With r²SCAN+D4, we obtain for InAl2N3 [I-4m2] (+3% uniaxial strain along [110]) a cell volume per atom of 12 Å^3/atom.
With HSE06, we obtain for CaMgS2 [P4/mmm] (+3.6% biaxial strain in the (001) plane) a cell volume per atom of 22 Å^3/atom.
With PBEsol, we obtain for Zr2AgAl [#47] a cell volume per atom of 19 Å^3/atom.
Calculations on MoSi2-type AlAu2 [I4/mmm] with r²SCAN yield a cell volume per atom of 16 Å^3/atom.
Calculations on In5Al3P4Sb4 [#160] with PET-OMat-S (machine-learned potential) yield a cell volume per atom of 29 Å^3/atom.
With PBEsol, we obtain for In4HgSeTe2 [P2/m] (at 4 GPa) a cell volume per atom of 25 Å^3/atom.
With r²SCAN+rVV10, we obtain for MoP [P-6m2] (+2% biaxial strain in the (11-20) plane) a cell volume per atom of 15 Å^3/atom. As measured, unstrained MoP (P-6m2) has a volume of 14.35 Å³/atom (diffraction).
Calculations on cubic Heusler Mn3Ga with MACE-MPA-0 (machine-learned potential) yield a cell volume per atom of 12 Å^3/atom.
With PET-OMAD-S+D3(BJ) (machine-learned potential), we obtain for GaAl2NP2 [#44] (at 3 GPa) a cell volume per atom of 16 Å^3/atom.
With HSE06, we obtain for Ti2ZrVGe2 [P-4m2] (-0.5% biaxial strain in the (001) plane) a cell volume per atom of 17 Å^3/atom.
With HSE06, we obtain for Nb2W5 [R-3m] (+1% biaxial strain in the (0001) plane) a cell volume per atom of 16 Å^3/atom.
Calculations on TaTi2W3 [#123] with OFR2 yield a cell volume per atom of 16 Å^3/atom.
With LDA, we obtain for TaNiP [P63/mmc] a cell volume per atom of 13 Å^3/atom.
Calculations on Ru3WO8 [#71] with PBEsol yield a cell volume per atom of 11 Å^3/atom.
Calculations on Zr2RhGe [#11] with r²SCAN yield a cell volume per atom of 19 Å^3/atom.
With r²SCAN+D4, we obtain for CuCl3 [#12] (-1.2% uniaxial strain along [001]) a cell volume per atom of 22 Å^3/atom.
Calculations on Zr2V3Ir [#166] with PBEsol yield a cell volume per atom of 16 Å^3/atom.
Calculations on InTe-II (-2% uniaxial strain along [111]) with HISS yield a cell volume per atom of 30 Å^3/atom. Experimentally, unstrained InTe (Fm-3m) has a volume of 29.22 Å³/atom (diffraction).
With r²SCAN+D3(BJ), we obtain for CuF3 [#12] (-2.4% biaxial strain in the (001) plane) a cell volume per atom of 12 Å^3/atom.
Calculations on Au5Sn [#12] with HSE06 yield a cell volume per atom of 18 Å^3/atom. When Au5Sn (R32) is measured, the volume is 17.88 Å³/atom (diffraction).
Calculations on Li2ThGeSe4 [#10] with PBEsol yield a cell volume per atom of 23 Å^3/atom.
Calculations on AgTlGeF6 [P312] with PBEsol yield a cell volume per atom of 18 Å^3/atom.
Calculations on Zr4Si2CN [P-3m1] with r²SCAN+SOC yield a cell volume per atom of 16 Å^3/atom.
With HSE06, we obtain for Li3Tl [Fm-3m] (+1% biaxial strain in the (111) plane) a cell volume per atom of 19 Å^3/atom. When unstrained Li3Tl (Fm-3m) is measured, the volume is 18.55 Å³/atom (diffraction).